{"compound": "CsCl-type CoGa", "system": "uniaxial strain ∥ [001]: +2%", "method": "DFT (LDA)", "volume [A^3/atom]": 11, "measured": "unstrained CoGa (Pm-3m): volume 11.92 Å³/atom (diffraction)"}
{"compound": "InAl2P2Sb", "space_group": "I-4m2, No. 119", "system": "at 8 gigapascals", "method": "BEEF-vdW", "volume [A^3/atom]": 23}
{"compound": "Cu2InGaTe4", "space_group": "I-42m, No. 121", "system": "(001) biaxial strain, ε = +0.5%", "method": "DFT (r2SCAN)", "volume [A^3/atom]": 29}
{"compound": "LiCa4B3N6", "space_group": "Im-3m, No. 229", "method": "DFT-PBEsol", "volume [A^3/atom]": 12, "measured": "volume 12.86 Å³/atom (diffraction)"}
{"compound": "TaGaP", "space_group": "P4/nmm, No. 129", "method": "PET-MAD-S 1.6 (machine-learned potential)", "volume [A^3/atom]": 16}
{"compound": "Sc3In2Al", "space_group": "P4/mmm", "method": "AM05", "volume [A^3/atom]": 21}
{"compound": "Pt2CoAl3", "space_group": "P4/mmm", "system": "+1.5% uniaxial strain along [110]", "method": "vdW-DF3-opt1", "volume [A^3/atom]": 13}
{"compound": "ZnPbF6", "space_group": "R-3, No. 148", "method": "DFT-PBEsol", "volume [A^3/atom]": 14, "measured": "volume 13.86 Å³/atom (diffraction)"}
{"compound": "Cd3SnSeTe3", "space_group": "P4/mmm", "method": "DFT (r2SCAN)", "volume [A^3/atom]": 28}
{"compound": "In6PSb4As", "space_group": "C2, No. 5", "method": "DFT-PBEsol", "volume [A^3/atom]": 32}
{"compound": "Zr2AlSi2", "space_group": "C2/c", "method": "DFT-PBEsol", "volume [A^3/atom]": 17}
{"compound": "NbRhAl2", "space_group": "P4/mmm, No. 123", "method": "DFT-PBEsol", "volume [A^3/atom]": 15}
{"compound": "rutile niobium dioxide", "method": "MACE-MPA-0 (machine-learned potential)", "volume [A^3/atom]": 12, "measured": "NbO2 (I41/a): volume 11.71 Å³/atom (diffraction)"}
{"compound": "GaAl2N3", "space_group": "P3m1, No. 156", "system": "(0001) biaxial strain, ε = +1%", "method": "DFT (r2SCAN)", "volume [A^3/atom]": 11}
{"compound": "Pb2SSe", "space_group": "I-42d, No. 122", "method": "PET-OMat-S (machine-learned potential)", "volume [A^3/atom]": 39}
{"compound": "MgHfN2", "space_group": "R-3m, No. 166", "method": "DFT (r2SCAN)", "volume [A^3/atom]": 11}